Crystal  Space group  System  Method  Remark  Result  expt.
Ta2RhTe6  C2/m  -  rVV10  -  average DOS within approximately ±0.2 eV of the Fermi level 0.545 states/eV per atom  -
Sr2CuO2Cl2  I4/mmm  -  DFT-r2SCAN  -  cell volume per atom 17.7 Å³ per atom  volume 17.63 Å³/atom (diffraction)
B2 CoSi  -  -0.5% uniaxial strain along [111]  PET-OMat-S (machine-learned potential)  -  cell volume per atom 10.8 Å³ per atom  -
NaSrCoH₆  F4̄3m, #216  -  RPA@r²SCAN  -  formation energy -0.41 eV per atom  -
Pb₃SnSe₃Te  Amm2, #38  -2% biaxial strain in the (001) plane  DFT-r2SCAN  -  cell volume per atom 29.5 Å³ per atom  -
La₂MnAlO₆  R3̄, #148  -  TASK  -  magnetic moment per atom 0.40 μB per atom  -
Sr₃Ga  P4/mmm, #123  -  TM  -  average DOS within approximately ±0.2 eV of the Fermi level 0.952 states/eV per atom  -
Nb₂SSeTe₂  P3m1, #156  -  r²SCAN+SOC  -  calculated band gap E_g 0.00 eV  -
Pb₂BiTaO₆  C2/m, #12  -3% biaxial strain in the (100) plane  MACE-MPA-0 (machine-learned potential)  -  cell volume per atom 15.0 Å³ per atom  -
AlB₄N₃As₂  R3m, #160  -  PET-MAD-S 1.6 (machine-learned potential)  -  wavenumber of the lowest-lying optical phonon at the Brillouin zone centre (negative if imaginary) 92.07 cm-1  -
BaSrScFeO₆  F4̄3m, #216  -  DFT-PBEsol  not the ground state; doubtful: the gap is so narrow that the bands may be inverted  electron band mass 0.72 mₑ  -
cubic CaF₂  -  -  GLLB-SC  -  electron band mass 0.62 mₑ  -